Ba2AuSbS4 (Pmmm, No. 47) / GGA-PBE (remark: doubtful: it relaxed to a cell whose proportions differ from the given one's by over 8%) / average DOS within approximately ±0.2 eV of the Fermi level 0.139 states/eV per atom
vanadium cobalt silicide VCoSi (Pnma, No. 62) / GGA-PBE / lattice parameter a 5.961 Å / b 3.551 Å / cell length c 6.828 Å; vs experiment: a = 5.954, b = 3.596, c = 6.856 Å (293 K, diffraction, on the paper's own axes)
ordered In0.5Al0.5N (Cm, No. 8) / HSE06@PBE / theoretical energy band gap 2.27 eV; vs experiment: In0.5Al0.5N (alloy, wurtzite, P63mc): optical gap 2.56 eV (film, sputtered on sapphire, degenerate n-type 10^20-10^21 cm-3, Burstein-Moss shifted)
RuPtCu2Al8 intermetallic (C2, No. 5) / GGA-PBEsol (remark: doubtful: it includes the strain energy of another functional's geometry) / formation energy from the elements -0.37 eV per atom
Ru5Co3Ni2 intermetallic (Cmmm, No. 65) / MACE-MPA-0 (machine-learned potential) / volume per atom 12.4 A^3/atom
NaLiNb2O6 (R3), +3% uniaxial strain along [0001] / DFT-LDA / harmonic mean of the directional hole effective masses 2.761 m_0
BaSrNi6 (P3m1) / GGA-PBE / total magnetic moment per atom 0.24 μB/atom
cubic SrF2, -1.2% biaxial strain in the (110) plane / GW (G0W0 from PBE) / theoretical Eg^dir 10.39 eV
hafnium molybdenum nitride HfMoN2 (P-3m1, No. 164) / revPBE / density of states at the Fermi energy 0.242 states/eV per atom / mean magnitude of the group velocity on the Fermi surface 3.935 10⁵ m/s
ordered Mg0.5Zn0.5SiO3 (C2/c, No. 15), +2.25% shear strain between [100] and [010] / r²SCAN (remark: doubtful) / harmonic mean of the directional hole effective masses 4.771 m_0
In2AlSbAs2 (I-4m2) / GGA-PBE / volume per atom 29.5 A^3/atom
AlCu2GaO4 (P-3m1) / GGA-PBEsol / mass density 5.726 g cm⁻³ / average nearest-neighbour interatomic distance 1.875 Å / lattice parameter a 2.912 Å / cell length c 11.37 Å / mean distance between the aluminum site and the 6 closest atoms 1.930 Å
ordered Ta0.5Nb0.5C (C2, No. 5) / GGA-PBEsol / mass density 11.26 g cm⁻³ / average nearest-neighbour interatomic distance 2.217 Å / lattice parameter a 10.89 Å / b 6.287 Å / cell length c 5.444 Å / cell angle beta (conventional cell) 109.5 degrees
CdZnSSe (P3m1) / r²SCAN / volume per atom 23.9 A^3/atom
yttrium indium aluminum nitride YInAlN3 (P3m1, No. 156), -1% biaxial strain in the (0001) plane / B3LYP / theoretical energy band gap 3.11 eV
rocksalt ZrAs / GGA-PBEsol / formation energy from the elements -1.17 eV per atom
NiCu3Al3 intermetallic (Cm, No. 8) / DFT-LDA / average DOS within approximately ±0.2 eV of the Fermi level 0.236 states/eV per atom
InBSb2 (R3m) / SevenNet-l3i5 (machine-learned potential) / C44 15.80 GPa / Poisson's ratio νH in the Hill approximation 0.351 / empirical-model Hv 2.174 GPa / aggregate compressional wave velocity VP 3.302 km s⁻¹ / transverse elastic wave velocity in the polycrystal 1.582 km s⁻¹ / Debye temperature derived from elastic moduli 177.3 K
lead mercury selenide PbHgSe2, 2D slab / r²SCAN / theoretical Eg^dir 0.593 eV
Sn4S5Se3 (Cm), Cm order with 46% unlike pairs / r²SCAN (remark: doubtful: it includes the strain energy of another functional's geometry) / formation energy from the elements -0.45 eV per atom
Cu7In3 (C2) / PW91 / average DOS within approximately ±0.2 eV of the Fermi level 0.264 states/eV per atom
magnesium thallium carbide MgTl2C2 (P-3m1, No. 164) / revPBE / volume per atom 18.0 A^3/atom
zinc scandium aluminum oxide Zn2ScAl3O8 (R-3m, No. 166), +1.6% biaxial strain in the (0001) plane / GGA-PBEsol / lattice parameter a 5.875 Å / cell length c 14.47 Å / mass density 4.429 g cm⁻³ / average nearest-neighbour interatomic distance 1.957 Å / smallest first-neighbour distance of scandium 2.071 Å / maximum first-shell Sc–neighbour separation r_max 2.071 Å
Sn5Si3 (Cm), +0.75% shear strain between [010] and [001] / PET-MAD-S 1.6 (machine-learned potential) / E_strain 0.152 meV/atom / τ 0.217 GPa
In2NiSn intermetallic (Fm-3m, No. 225) / GGA-PBEsol (remark: doubtful: it includes the strain energy of another functional's geometry) / formation energy from the elements 0.30 eV per atom
BaSrRu2O6 (P4/mmm), -4.5% biaxial strain in the (001) plane, other dimensions held / WC (remark: doubtful) / spin polarisation near the Fermi level 7.18 % / largest atomic spin magnetic moment 0.799 μ_B
MgCd2ZnTe4 (Pm) / GGA-PBEsol / harmonic mean of the directional hole effective masses 0.211 m_0 / modulus of rigidity (Hill average) 15.18 GPa / Hill-averaged Young's modulus 40.62 GPa / Poisson's ratio νH in the Hill approximation 0.338 / aggregate compressional wave velocity VP 3.426 km s⁻¹
iridium platinum silicide IrPt3Si4 (Pm, No. 6), -1.2% biaxial strain in the (010) plane / GGA-PBE / volume per atom 14.9 A^3/atom
Li3Al2 intermetallic (R-3m, No. 166), +2.4% biaxial strain in the (11-20) plane / GGA-PBE / volume per atom 16.8 A^3/atom
RhCo7 intermetallic (C2/m, No. 12), +2% uniaxial strain along [001] / GGA-PBEsol / average DOS within approximately ±0.2 eV of the Fermi level 1.243 states/eV per atom / spin polarisation near the Fermi level -60.31 % / largest atomic spin magnetic moment 1.738 μ_B / E_strain 3.982 meV/atom / stress along the uniaxial loading direction (positive for tension) 5.787 GPa
CoAg (P-6m2), spins alternating (10-11) planes / revPBE / total magnetic moment per atom 0.00 μB/atom
iron nickel boride FeNiB (Ima2, No. 46) / GGA-PBEsol / volume per atom 8.6 A^3/atom